Simulation summary

## Y-Pt-Au compound YPtAu2 (space group I4/mmm, #139)
LDA results
near-Fermi-level density of states (DOS, window half-width ≈ 0.2 eV): 0.352 states/eV per atom
average band velocity magnitude at E_F: 6.332 10⁵ m/s

## SnGeSi6 (space group Pmm2), at 4 GPa
GFN1-xTB (tight binding) results
frequency of the lowest Γ-point optical mode (negative values denote imaginary frequencies): 18.29 1/cm

## Pt-Sn compound PtSn (space group P63/mmc, #194), in the unit cell of TiSn
PBEsol results
remark: without LO-TO splitting
top zone-centre optical mode: 147 1/cm

## MoNi4 (space group I4/m)
LDA results
near-Fermi-level density of states (DOS, window half-width ≈ 0.2 eV): 0.987 states/eV per atom

## Fe3Se4 (space group Fd-3m), at 5 GPa
PBEsol+SOC results
calculated band gap E_g: 0.0 eV
experiment: Fe3Se4 (C2/m) at ambient pressure: band gap 0 eV (metallic, no gap)

## KNa2Ag3SbP (space group R3m)
rev-vdW-DF2 results
conduction-band effective mass: 0.22 m_e

## yttrium copper tin sulfide Y3CuSnS7 (space group P63, #173)
PBEsol results
static k value: 17

## C54 TiSi2 (space group Fddd), -3.6% biaxial strain in the (001) plane, other dimensions held
r2SCAN results
average nearest-neighbor distance: 2.503 Å
shortest Ti–X distance (X in the first shell): 2.520 Å
largest Ti–ligand distance in the first coordination shell: 2.677 Å

## AlIn4N2Sb3 (space group R3m, #160)
r2SCAN+D3(BJ)-ATM results
ΔH_f: 0.1 eV per atom

## Cd2SiO4 (space group I-42d, #122)
PET-OMat-S (machine-learned potential) results
mean atomic volume: 14 Å³ per atom

## Zn-Ti-Ir-Ga compound ZnTiIrGa (space group F-43m, #216), in the unit cell of MgTiIrGa
HSE06 results
calculated E_g^dir: 1.071 eV

## ZrSiN2O (space group Cc, #9)
mBJ results
conduction-band effective mass: 2.48 m_e

## palladium platinum hydride PdPtH6 (space group R-3, #148), (10-10) plane strained biaxially by +1.6%, remaining dimensions unchanged
r2SCAN results
frequency of the lowest Γ-point optical mode (negative values denote imaginary frequencies): 127.3 1/cm

## AgAlO2 (space group Pna21), -3.6% biaxial strain in the (001) plane
PBEsol results
mean atomic volume: 12 Å³ per atom
experiment: unstrained AgAlO2 (Pna21): volume 12.73 Å³/atom (diffraction)

## zirconium sulfide ZrS2 (space group R-3m, #166)
HSE06+D3(BJ) results
calculated E_g^dir: 2.406 eV

## KClF6 (space group R-3, #148)
r2SCAN+D4 results
mean atomic volume: 14 Å³ per atom

## La-Au-Zn-Sn compound LaAuZn2Sn (space group I4mm, #107)
PET-MAD-S 1.6 (machine-learned potential) results
bulk modulus B: 81 GPa

## hafnium niobium nitride HfNb2N (space group P4/nmm, #129)
MACE-MPA-0 (machine-learned potential) results
remark: without LO-TO splitting
top zone-centre optical mode: 541 1/cm

## Mg2VI6 (space group P-31m)
r2SCAN+D3(BJ)-ATM results
conduction-band effective mass: 1.66 m_e

## AgSn4 (space group Ccce)
WC results
remark: doubtful
near-Fermi-level density of states (DOS, window half-width ≈ 0.2 eV): 0.480 states/eV per atom

## α-Pt2Si, -1% axial strain in the [001] direction
r2SCAN+SOC results
near-Fermi-level density of states (DOS, window half-width ≈ 0.2 eV): 0.273 states/eV per atom
average band velocity magnitude at E_F: 9.085 10⁵ m/s
E_strain: 1.017 meV/atom
uniaxial stress (tension positive): -1.709 GPa

## α-Si3N4, shear strain of +2.25% between the [0001] and [11-20] directions
r2SCAN results
static k value: 8
experiment: unstrained Si3N4 (α, P31c): static permittivity 7.68 (CVD, at 35 GHz, density 3.15 g/cm3)

## Ta-Ag compound TaAg2 (space group Cmcm, #63)
PET-OMat-S (machine-learned potential) results
polycrystalline shear modulus in the Voigt-Reuss-Hill approximation: 34.95 GPa
Young's modulus E in the Hill approximation: 96.35 GPa
polycrystalline Poisson's ratio ν (Hill average): 0.379
polycrystalline longitudinal sound velocity: 3.787 km s⁻¹
polycrystalline transverse sound velocity: 1.675 km s⁻¹
Θ_D (elastic): 216.2 K

## strontium selenide SrSe2 (space group C2/c, #15), in the unit cell of SrS2
HSE06 results
calculated band gap E_g: 1.2 eV